Computed values

When a (110) slab of Mg1 O2 Zn1 in P4/mmm (17.0 Å film) is calculated with DFT (PBEsol), the theoretical direct gap E_g,dir is 2.734 eV. In experiments on Mg1 O2 Zn1 (alloy, P63mc), the band gap is 4.5 eV (film). When Cl2 Hf1 N2 Zr1 in R3m is calculated with r2SCAN+rVV10, the theoretical direct gap E_g,dir is 2.614 eV. When zinc-blende AlP in F-43m is calculated with PBE+D3, the theoretical direct gap E_g,dir is 3.075 eV. When it is measured, the smallest direct gap is 3.62 eV. When Hf2TiS6 in C2/m is calculated with PBE+D3(BJ), the theoretical direct gap E_g,dir is 0.330 eV. We ran HSE06 hybrid DFT on a (110) slab of tetragonal silver indium diselenide (6.6 Å film) and found that its theoretical direct gap E_g,dir is 2.214 eV. When bulk AgInSe2 (chalcopyrite, I-42d) is measured, the band gap is 1.24 eV (direct). When I3 S2 Sb1 Sn2 in Cmc2_1 is calculated with rev-vdW-DF2, the theoretical direct gap E_g,dir is 0.672 eV. In the lab, I3 S2 Sb1 Sn2 (orthorhombic, Cmcm) shows a band gap of 1.5 eV. When a 2D sheet of S5 Se1 Sn3 in R3 (3 layers) is calculated with HSE06@PBE, the theoretical direct gap E_g,dir is 2.057 eV. When a sheet of Bi2Te2Se in R3m (2 layers) is calculated with RPBE+D3, the theoretical direct gap E_g,dir is 0.608 eV. In the lab, bulk Bi2Te2Se (tetradymite, rhombohedral, R-3m) shows a band gap of 0.26 eV (powder, 300 K, diffuse reflectance FT-IR). We ran PBE0@PBE on the (110) surface of zinc-blende SiGe in F-43m (7.8 Å film, hydrogen-capped) and found that its theoretical direct gap E_g,dir is 2.485 eV. We ran DFT (PBEsol) on Cr2 Mo1 Si6 in C222 and found that its theoretical direct gap E_g,dir is 0.400 eV. We ran PBE0@PBE on the (100) surface of GeSiO4 in Cmmm (12.3 Å film) and found that its theoretical direct gap E_g,dir is 5.695 eV. We ran PBE0@PBE on the (100) surface of GaAl3N4 in Pmn21 (7.8 Å film) and found that its theoretical direct gap E_g,dir is 4.463 eV. As measured, Al0.75Ga0.25N (alloy, wurtzite, P63mc) has a band gap of 5.25 eV (film, 300 K, deep-UV photoluminescence). We ran LDA (VWN) on a sheet of 3R-WS2 in R3m (1 layer) and found that its theoretical direct gap E_g,dir is 1.905 eV. As measured, bulk WS2 (3R, R3m) has a smallest direct gap of 2.06 eV (77 K, A exciton transition energy, exciton binding not added). We ran HSE06@PBE on a (100) slab of PbFCl-type BaFI (6.9 Å film) and found that its theoretical direct gap E_g,dir is 4.088 eV. We ran WC on Pb2SnS2Se in P3m1 (remark: doubtful: the gap is so narrow that the bands may be crossed or inverted) and found that its theoretical direct gap E_g,dir is 0.091 eV. We ran HSE06@PBE on a (110) slab of chalcopyrite InGaP2 (6.0 Å film) and found that its theoretical direct gap E_g,dir is 1.429 eV. In the lab, bulk Ga0.5In0.5P (alloy, F-43m) shows a band gap of 1.98 eV. We ran PBE0@PBE on a (110) slab of Cd1 Te2 Zn1 in I-42d (4.5 Å film) and found that its theoretical direct gap E_g,dir is 3.616 eV. We ran DFT (PBE) on a (100) slab of magnesium metatitanate in C2/m (12.7 Å film) and found that its theoretical direct gap E_g,dir is 3.548 eV. Measurements on bulk MgTiO3 (geikielite, R-3) find a band gap of 3.7 eV. We ran HSE06@PBE on a (010) slab of Ge1 O4 Sn1 in Cmmm (13.1 Å film) and found that its theoretical direct gap E_g,dir is 2.606 eV. When a 2D sheet of antimony(III) sulfide in R-3m (2 layers) is calculated with HSE06@PBE, the theoretical direct gap E_g,dir is 0.867 eV. Experiment gives bulk Sb2S3 (Pnma) a smallest direct gap of 1.72 eV (single crystal, direct, optical absorption). When a (100) slab of tetragonal hafnium dioxide (10.7 Å film) is calculated with PBE0@PBE, the theoretical direct gap E_g,dir is 6.338 eV. As measured, bulk HfO2 (phase not stated) has a smallest direct gap of 5.9 eV. When wurtzite beryllium selenide in P6_3mc is calculated with DFT-LDA, the theoretical direct gap E_g,dir is 3.875 eV. When BeSe (zincblende, F-43m) is measured, the smallest direct gap is 5.5 eV (direct gap at zone centre). We ran GLLB-SC on a (100) slab of Ge1 Si3 Sn2 in Imm2 (6.2 Å film, hydrogen-capped) and found that its theoretical direct gap E_g,dir is 1.655 eV. When a sheet of Hf3ZrSe8 in C2/m (1 layer) is calculated with PBE0@PBE, the theoretical direct gap E_g,dir is 2.098 eV.